DFT results

GGA-PBEsol run on Ti₂CN (C2/m), R3̄m atomic arrangement finished: volume = 9.6 Å3/atom
BLYP run on Ba2Zr2Se3Te3 (P-6m2) finished: E_f = -1.41 eV per atom
GGA-PBE run on Ba₂ZrTiO₆ (P4/mmm), -2.4% (001) biaxial strain (remark: doubtful: it includes the strain energy of another functional's geometry) finished: total energy per atom referenced to zero strain = 40.26 meV/atom
r²SCAN run on Na₂CaCoF₇ (Ima2) finished: magnetization M = 0.36 μ_B/atom
MACE-MPA-0 (machine-learned potential) run on PdNi₃Ge₂Si₂ (Pm), uniaxial ε_[001] = +3%, ε⊥ = 0 finished: total energy per atom referenced to zero strain = 7.175 meV/atom, uniaxial normal stress (compression negative) = 5.457 GPa
GGA-PBE run on InGaSb₂ (P3m1), -1% (0001) biaxial strain finished: total energy per atom referenced to zero strain = 1.941 meV/atom, mean in-plane normal stress in the tension-positive convention = -0.904 GPa
MACE-MPA-0 (machine-learned potential) run on GaP, -1.2% (001) biaxial strain finished: volume = 20.6 Å3/atom; vs experiment: unstrained GaP (F-43m): volume = 20.24 Å³/atom (diffraction)
GGA-PBE run on ZrTi3NbN5 (I4mm), -3% biaxial strain in the (001) plane finished: strain component in the direction normal to (001) = 1.511 %
PBE+D3(BJ) run on W₃MoS₈ (P6̄m2), under uniaxial strain of +1.2% in the [0001] direction finished: lowest zone-center optical phonon frequency (negative if imaginary) = 18.88 cm^-1, relative permittivity εr (electronic contribution, averaged over directions) = 11.69
TPSS run on Mg₃ZnS₄ (P3m1) finished: calculated band gap Eg = 2.93 eV
PET-OMAD-S (machine-learned potential) run on NaScSTe (P2/m), Pm ordered phase, 67% dissimilar pairs finished: volume = 22.1 Å3/atom
rev-vdW-DF2 run on Ga₂NP (P6̄m2) finished: crystallographic density Dx = 4.292 g/cm^3, mean nearest-neighbour (NN) spacing = 2.112 Å, length of lattice vector a = 3.658 Å, cell parameter along the c axis = 6.156 Å, mean bond length between the Ga site and its 3 nearest neighbours = 2.112 Å
rev-vdW-DF2 run on Ti2Nb3CrN6 (P3m1) (remark: doubtful: it includes the strain energy of another functional's geometry) finished: E_f = -1.34 eV per atom
LDA (VWN) run on CdGeO₂ (P4mm), under 1 GPa finished: calculated band gap Eg = 0.50 eV
SCAN run on GeSn7 (P-43m), +1.6% uniaxial strain along [110], other dimensions held finished: density of states N(E) averaged over approximately EF ± 0.2 eV = 0.085 states/eV per atom, total energy per atom referenced to zero strain = 1.935 meV/atom, uniaxial normal stress (compression negative) = 1.186 GPa
GFN1-xTB (tight binding) run on B3P2As (I-4m2), +0.5% uniaxial strain along [100] (remark: without LO-TO splitting) finished: highest optical phonon frequency at Γ = 761 cm^-1
GFN1-xTB (tight binding) run on In₃P₂As (Pmm2) finished: bulk modulus K = 62 GPa
GGA-PBEsol run on HgZnS₂ (P6₃mc), under uniaxial strain of +0.8% in the [112̄0] direction finished: lowest zone-center optical phonon frequency (negative if imaginary) = 24.71 cm^-1
PET-OMAD-S (machine-learned potential) run on In₃AsSb₂ (I4̄m2) finished: E_f = -0.10 eV per atom
vdW-DF-C09 run on FeCo₇ (P4/mmm), under uniaxial strain of -0.5% in the [100] direction finished: magnetization M = 1.70 μ_B/atom
GGA-PBE run on MnFe₂Ni₃ (Pmma), uniaxial ε_[001] = +1.5%, ε⊥ = 0 finished: mean nearest-neighbour (NN) spacing = 2.519 Å, min. Mn–1NN distance = 2.523 Å, maximum first-shell bond length around manganese = 2.553 Å
MACE-MPA-0 (machine-learned potential) run on wurtzite AlP, -1% (0001) biaxial strain (remark: without LO-TO splitting) finished: highest optical phonon frequency at Γ = 405 cm^-1
GGA-PBEsol run on Mg₂ZnO₃ (P3̄m1), +2% (0001) biaxial strain finished: lowest zone-center optical phonon frequency (negative if imaginary) = 131.0 cm^-1, relative permittivity εr (electronic contribution, averaged over directions) = 3.787, long-wavelength refractive index n∞ averaged over polarisation directions = 1.946, optical birefringence (extraordinary minus ordinary) = -0.036
PBE+D3 run on CsBa2PI2 (P-6m2), +3.38% shear strain between [0001] and [11-20] finished: lowest zone-center optical phonon frequency (negative if imaginary) = 30.40 cm^-1